Simulation summary

trigonal BaSi2 (P-3m1) was studied in DFT-PBEsol, where its volume equals 24.4 Å³ per atom. In experiments on it, the volume is 25.20 Å³/atom (diffraction).